Computed values

## strontium technetium oxide (SrTcO3) (space group P6_3/mmc, #194)
r²SCAN results
remark: the magnetic order is undecided
maximum local magnetic moment: 1.25 μB
μ_0M_s: 0.00 T
experiment: SrTcO3 (Pnma): ordered moment 2.13 μB (for Tc, at a low temperature)

## lithium calcium lanthanum telluride (Li5CaLaTe2) (space group P4/nmm, #129)
r²SCAN results
remark: the magnetic order is undecided
net magnetization: 0.0 μB per atom

## lithium gallium oxide (LiGaO2) (space group Cm, #8)
a calculation of effective masses (r²SCAN on HSE06's structure, without spin-orbit coupling) results
electron density-of-states effective mass: 0.61 mₑ
valence-band DOS effective mass: 2.32 mₑ
average hole effective mass: 2.52 mₑ
minimum energy separation to the next conduction band for states near the CBM: 0.40 eV
minimum directional electron effective mass: 0.37 mₑ
effective electron mass m_n* in the direction of largest mass: 26.05 mₑ

## cesium titanium vanadium oxide (CsTi2V3O12) (space group R-3c, #167), temperature: 300
r²SCAN+U results
κ_L along c at 300 K (r2SCAN+U, phonon BTE): 1.81 W/(m K)

## potassium cobalt sulfide (K5Co8S10) (space group P1, #1)
r²SCAN results
bulk modulus K: 35 GPa

## aluminum bismuth antimonide (Al2BiSb2) (space group Pmn2_1, #31)
r²SCAN results
crystallographic density D_x: 5.36 g/cm3
formation energy ΔE_cp relative to the most competing phases: 32 meV per atom
cohesive energy (E_coh): 3.10 eV/atom
N(E_F): 0.06 per eV per atom

## Fe-Co-Be compound Fe2CoBe (space group F-43m, #216)
r²SCAN results
E_f: 0.0 eV/atom

## Sc8N7 (space group Fm-3m)
r²SCAN results
E_f: -2.0 eV/atom

## neodymium nitride (NdN) (space group R3m, #160)
optB86b-vdW results
average volume per atom: 17 A^3/atom
experiment: NdN (Fm-3m): volume 16.58 Å³/atom (diffraction)

## Y2Au6Cd (space group Fmmm)
r²SCAN, from the Fermi surface results
average plasma frequency ω_p: 4.49 eV

## RuRhIrZnGa2Ge2 (space group Pnn2, #34)
r²SCAN results
E_f: -0.4 eV/atom

## Li-La-Pr-Ga compound Li2La2Pr4Ga (space group I4/mmm, #139)
PBEsol results
shear modulus μ: 17 GPa
elastic modulus (E): 42 GPa